crystal & space group & case & theory & remark & calculated band gap E$_g$ [eV] & expt. \\
\hline
NbS$_{10}$Ta$_2$V & Pm, no. 6 & - & r2SCAN+D3(BJ) & - & 0.80 & - \\
Ta4Nb4HfTiC10 & P2/m & - & AM05 & - & 0.00 & - \\
InNb$_3$ & P4/mmm, no. 123 & - & HISS & - & 0.00 & InNb3 (Pm-3n): band gap = 0 eV (a metal, no gap) \\
LaOH & R-3m & (11-20) surface, 6.0 Å film & TASK & doubtful & 3.66 & - \\
VW3CN3 & P3m1 & (11-20) surface, 7.1 Å film & r2SCAN meta-GGA & - & 0.00 & - \\
PtSe$_4$Te & P$\bar{1}$, no. 2 & ultrathin sheet, 1 layer & TM & - & 0.68 & - \\
Sr2CuS2O & Immm & - & MS-PBEl & - & 0.00 & - \\
ordered Hf$_{0.5}$Ti$_{0.5}$Au$_4$Zn$_3$ & Cmmm, no. 65 & - & SCAN & - & 0.00 & - \\
CoMnS$_3$(0 1 0) surface & P2$_1$/m, no. 11 & 8.2 Å film & r2SCAN meta-GGA & - & 0.00 & - \\
MnRhZr$_2$ & - & (110)-cut slab, about 11 Å thick, with Ti for the outermost Mn & r2SCAN meta-GGA & - & 0.00 & - \\
AuGaZr & Pnma, no. 62 & - & GGA-PBEsol & - & 0.00 & - \\
LuPb$_2$(1 0 0) surface & I4/mmm, no. 139 & 5.8 Å film & HSE06 hybrid DFT & - & 0.00 & - \\